First-principles data

When a (100)-oriented Co₃PdGe₄ surface (#12) (5.8 Å thick film) is calculated with PBE, the E_vac − EF is 4.53 eV. When a (11-20)-oriented VNbCN surface (#156) (4.3 Å thick film) is calculated with SevenNet-0 (machine-learned potential), the surface energy is 2.17 J m⁻². When the (010) surface of Nb2O5 (Pmmn) (12.9 Å film) is calculated with r2SCAN+D3(BJ), the calculated Eg is 1.74 eV. Measurements on Nb2O5 (phase not stated) find a band gap of 3.4 eV (n-type). We ran PBE on a Zn-on-Co substitution in Fe₂CoNi (#123) (dopant: Zn, 12.5%) and found that its unit-cell parameter a is 2.927 Å, its length of lattice vector c is 5.407 Å, its average distance from the dopant site to its 14 nearest neighbors is 2.655 Å and its ΔV_atom/V_atom is 0.574 %. We ran revPBE on a Si-on-Ga substitution (site 1 of 3) in Ga₃AlN₃P (#156) (dopant: Si, 16.7%) and found that its N(E) within ~0.4 eV of EF is 0.123 states/eV per atom. We ran r2SCAN+D3(BJ) on the (11-20) surface of SrSi2 (R-3m) (9.7 Å film) and found that its E_vac − EF is 3.21 eV. When a (100) film of GaAlO3 (about 12 Å thick (on the ordered crystal's own axes)) is calculated with HSE06@PBE, the valence band maximum below the vacuum level is 8.16 eV. When a (11-20)-oriented AuAg surface (#166) (8.6 Å thick film) is calculated with EAM (force field), the surface energy is 1.13 J m⁻². We ran r2SCAN+rVV10 on a (11-20)-oriented GaAl₂N₃ surface (#164) (8.7 Å thick film) (remark: doubtful: it includes the strain energy of another functional's geometry) and found that its surface energy is 3.18 J m⁻². When a (11-20)-oriented MgCd₂PAs surface (#156) (4.2 Å thick film) is calculated with PBEsol, the valence band maximum below the vacuum level is 4.94 eV. When a (100)-oriented WTi₅C₆ surface (#12) (19.2 Å thick film) is calculated with LDA, the E_vac − EF is 4.38 eV. When Ca substituting for Y in EuY2Se4 (I-42d) (1 in 8) is calculated with PBE, the total spin magnetic moment of the cell is 27 μ_B and the maximum local spin moment is 6.650 μ_B. We ran revPBE+D3(BJ) on SrSnO₃ (#74) and found that its calculated largest energy gap near the Fermi level is 1.811 eV and its calculated energy of the lowest unoccupied state relative to the highest occupied state is 1.811 eV. As measured, SrSnO3 (Pnma) has a band gap of 3.9 eV (powder, 295 K, UV-Vis-NIR reflectance). When FeAsS (P21/c) is calculated with PBEsol, the calculated minimum direct band gap is 0.949 eV. Experiment gives it a band gap of 0.78 eV. When a (001)-oriented InI surface (#63) (9.3 Å thick film) is calculated with PBEsol, the E_vac − E_CBM is 3.58 eV. When InCu3O2 (R-3m) is calculated with PBEsol, the V/N is 15.4 Å³ per atom. When a (11-20)-oriented CdZnTe₂ surface (#156) (6.7 Å thick film) is calculated with PBE, the E_vac − E_CBM is 3.57 eV. When In2AlSb3 (I-4m2) is calculated with PBE, the V/N is 34.3 Å³ per atom. When a Ga-on-Zn substitution (site 1 of 2) in ZnCdSe₂ (#156) (1 out of 8) is calculated with PBE (remark: doubtful), the substitutional energy is 0.91 eV. When AlB₂N₃ (#156) is calculated with r2SCAN, the V/N is 7.4 Å³ per atom. We ran PBE+D3(BJ) on a freestanding sheet of BiInSb₂Te₆ (#8) (1-layer slab) and found that its ⟨dNN⟩ is 2.997 Å, its thickness between the outermost atoms is 7.417 Å, its unit-cell parameter a is 4.275 Å and its lattice parameter b is 7.374 Å. When a (100)-oriented YTaO₄ surface (#119) (6.0 Å thick film) is calculated with HSE06, the calculated Eg is 3.05 eV. In experiments on YTaO4 (phase not stated), the optical gap is 5.1 eV (undoped, absorption and luminescence spectra). When a neutral Se vacancy defect (site 3 of 4) in WMoSe₂Te₂ (#156) (36-atom host supercell) is calculated with rev-vdW-DF2, the total spin magnetic moment of the cell is 0.100 μ_B and the maximum local spin moment is 0.028 μ_B. We ran PBE on HfGeSn₂O₈ (#71) and found that its effective mass of electrons is 0.25 mₑ.